DFT results

r²SCAN+rVV10 predicts that Bi2 Sb2 Te3 (#166) has a shear modulus of 20.7 GPa and a Young's modulus of 51.9 GPa.

r2SCAN predicts that Al3 N7 O1 P2 Si1 (#6) has a net moment of 0.00 μB/atom.

r²SCAN+rVV10 gives Ga1 In1 S2 (#186) a volume of 23.9 Å³/atom.

r²SCAN+rVV10 predicts that the cubic germanium(II) telluride (100) surface (#225) has a surface energy of 0.36 J/m2.

r2SCAN predicts that Ag1 As1 Ge1 Se3 (#9) has a bulk modulus of 30 GPa.

r2SCAN predicts that Ir1 Nb1 O6 Rb1 (#3) (remark: the magnetic order is undecided) has a net moment of 0.17 μB/atom.

DD-RSH-CAM with spin-orbit coupling gives Rb2 S2 Te1 (#36) a calculated band gap of 2.52 eV.

r2SCAN predicts that La1 Sb2 Zn1 (#14) has a root-mean-square Fermi velocity of 5.79 10⁵ m/s, a plasma frequency along a of 1.09 eV, a plasma frequency along b of 1.32 eV, a plasma frequency along c of 4.93 eV and a ratio of the highest to the middle plasma frequency in r2SCAN of 3.7.

r²SCAN+rVV10 predicts that tolbachite (copper dichloride) (#12) has a density of 3.51 g/cm³, an energy above competing phases of -157 meV/atom and a cohesive energy of 3.06 eV/atom. When it is measured, the density is 3386 kg/m³ (298 K) and the cohesive energy is 2.85 eV per atom (heats of formation).

r²SCAN+DMFT at 600 K with no U on the anions and a fixed double counting, paramagnetic, from the conductivity under 0.5 eV gives Al1 Fe2 Ni1 Te2 (#194) (double counting: fixed, bands: r2scan, kelvin: 600, wavelength: 5000) a plasma energy of the conductivity under 0.5 eV by DMFT of 3.00 eV.

r²SCAN+rVV10 gives Ca1 Cu2 Ge1 Sn1 Te4 (#1) a lowest optical vibration of 29 cm⁻¹ and a highest vibration at Γ, with the longitudinal shift of 197 cm⁻¹.

r²SCAN+rVV10 predicts that (NF4)(BF4) (P-43m) has a density of 2.52 g/cm³, an energy above competing phases of 5 meV/atom and a cohesive energy of 3.37 eV/atom.

r²SCAN+rVV10 predicts that Cs2 Hg1 Se4 Sn1 (#121) has a shear modulus of 12 GPa and a Young's modulus of 31 GPa.

HSE06+D3 predicts that Cl2 In1 Li1 (#140) has a calculated band gap of 0.00 eV.

r²SCAN+D4 predicts that tetragonal zircon BiVO4 (I41/amd) has a volume of 14.2 Å³/atom. Measurements on it find a volume of 14.63 Å³/atom (diffraction).

r²SCAN+rVV10 predicts that Au1 Cu2 Ta1 Te4 (#111) has a calculated band gap of 1.05 eV.